Ni2PSbS2 [P21, #4] was studied in GGA-PBEsol (remark: doubtful: it includes the strain energy of another functional's geometry), where its ΔH_f equals -0.39 eV atom⁻¹.

ordered CdSe0.75S0.25 [P-43m, #215] was studied in GGA-PBEsol, where its ΔH_f equals -0.58 eV atom⁻¹.

Within r2SCAN meta-GGA, ordered In0.5Al0.5As0.5Sb0.5 [P3m1, #156] is found to have a ΔH_f of -0.35 eV atom⁻¹.

Within DFT-LDA, an atomically thin sheet of ordered Hf0.5Zr0.5AsBr [P2/m, #10] (1-layer-thick film) (remark: doubtful: it includes the strain energy of another functional's geometry) is found to have a ΔH_f of -0.94 eV atom⁻¹.

Within r²SCAN+D3(BJ), ordered AlAs0.125P0.375Sb0.5 [I-4m2, #119] is found to have a ΔH_f of -0.39 eV atom⁻¹.

Within r²SCAN+D3(BJ), Mg2Ag4SiGeTe8 [C2] (remark: doubtful: it includes the strain energy of another functional's geometry) is found to have a ΔH_f of -0.30 eV atom⁻¹.

An atomically thin sheet of Sc4COCl4 [P2/m, #10] (1-layer-thick film) was studied in SevenNet-l3i5 (machine-learned potential) (remark: doubtful: it includes the strain energy of another functional's geometry), where its ΔH_f equals -1.99 eV atom⁻¹.

Within PET-OMAD-S (machine-learned potential), an atomically thin sheet of NbWTe3S is found to have a ΔH_f of -0.43 eV atom⁻¹.

Au2CuSn3 [P-3m1, #164] was studied in vdW-DF-cx (remark: doubtful: it includes the strain energy of another functional's geometry), where its ΔH_f equals -0.08 eV atom⁻¹.

Within GGA-PBEsol, Ni3Sn2Sb2 [C2/m] is found to have a ΔH_f of -0.26 eV atom⁻¹.

As measured, TaS2 (P63/mmc) has a formation enthalpy of -354 kJ/mol (powder, Kubaschewski's thermochemical tables). tantalum(IV) sulfide [R-3m, #166] was studied in PBE+D3(BJ), where its ΔH_f equals -1.15 eV atom⁻¹.

When TaN (phase not stated) is measured, the formation enthalpy is -59 kcal/mol (298 K). Within r2SCAN meta-GGA, θ-TaN [P-6m2] (remark: doubtful: it includes the strain energy of another functional's geometry) is found to have a ΔH_f of -1.35 eV atom⁻¹.

Cd2Zn4Se3Te3 [P3m1, #156] was studied in r2SCAN meta-GGA, where its ΔH_f equals -0.66 eV atom⁻¹.

ordered Sn0.5Ge0.5 [R-3m, #166] was studied in r2SCAN meta-GGA (remark: doubtful: it includes the strain energy of another functional's geometry), where its ΔH_f equals 0.03 eV atom⁻¹.

TiWCN [P3m1, #156] was studied in GGA-PBEsol (remark: doubtful: it includes the strain energy of another functional's geometry), where its ΔH_f equals -0.78 eV atom⁻¹.

Within PBE+D3(BJ), ordered SnS1.4Se0.6 [Cm, #8] is found to have a ΔH_f of -0.48 eV atom⁻¹.